{"compound": "Zn₃CuPt₄La₂", "space_group": "P-4m2", "method": "r²SCAN", "bulk modulus K [GPa]": 123}
{"compound": "Y3GaS2", "space_group": "Immm", "method": "r²SCAN", "bulk modulus K [GPa]": 81}
{"compound": "AgO₂F", "space_group": "Cmcm", "method": "r2SCAN+rVV10", "bulk modulus K [GPa]": 17}
{"compound": "CrKP₂S₇", "space_group": "C2", "method": "r²SCAN", "bulk modulus K [GPa]": 21}
{"compound": "In₂Zn₂Rh₃", "space_group": "C2/m", "method": "r²SCAN", "bulk modulus K [GPa]": 119}
{"compound": "La₆C₂O₂N", "space_group": "C2/m", "method": "r²SCAN", "bulk modulus K [GPa]": 85}
{"compound": "MnVTe4", "space_group": "P2/m", "method": "r2SCAN+rVV10", "bulk modulus K [GPa]": 36}
{"compound": "SnZnTi₄C₂", "space_group": "P-6m2", "method": "r²SCAN", "bulk modulus K [GPa]": 140}
{"compound": "CoTb₇I₁₂", "space_group": "R-3", "method": "r2SCAN+rVV10", "bulk modulus K [GPa]": 22}
{"compound": "Al₃CuZr₁₂", "space_group": "P4/mmm", "method": "r²SCAN", "bulk modulus K [GPa]": 101}
{"compound": "Bi₂In₂PtSe₂", "space_group": "C2/m", "method": "r2SCAN+rVV10", "bulk modulus K [GPa]": 56}
{"compound": "Cu2(AsO4)Cl", "space_group": "P21/m", "method": "r²SCAN", "bulk modulus K [GPa]": 71}
{"compound": "AgFe₃S₂O₁₄H₆", "space_group": "R-3m", "method": "r2SCAN+U", "bulk modulus K [GPa]": 65}
{"compound": "Sr2RhPt3", "space_group": "R-3m", "method": "r²SCAN", "bulk modulus K [GPa]": 130}
{"compound": "W₄Gd₂O₁₅", "space_group": "P-1", "method": "r²SCAN", "bulk modulus K [GPa]": 64}
{"compound": "RuMnNbTi", "space_group": "P4mm", "method": "r²SCAN", "bulk modulus K [GPa]": 227}
{"compound": "Sc5TiRh6", "space_group": "Cmmm", "method": "r²SCAN", "bulk modulus K [GPa]": 156}
{"compound": "Rh3Cu", "space_group": "C2/m", "method": "r²SCAN", "bulk modulus K [GPa]": 247}
{"compound": "BaAuScSe3", "space_group": "P21/m", "method": "r2SCAN+rVV10", "bulk modulus K [GPa]": 52}
{"compound": "AlZnHf", "space_group": "P6₃/mmc", "method": "r²SCAN", "bulk modulus K [GPa]": 123}
{"compound": "smithsonite (ZnCO₃)", "space_group": "R-3c", "method": "r²SCAN", "bulk modulus K [GPa]": 136, "lab value": "bulk modulus 124 GPa (compression equation of state)"}
{"compound": "Ga₄Zn₂Y₃", "space_group": "C2/m", "method": "r²SCAN", "bulk modulus K [GPa]": 79}
{"compound": "CuSbSe₂", "space_group": "Pm", "method": "r2SCAN+rVV10", "bulk modulus K [GPa]": 32}
{"compound": "InSiO₃", "space_group": "P-31m", "method": "r²SCAN", "bulk modulus K [GPa]": 133}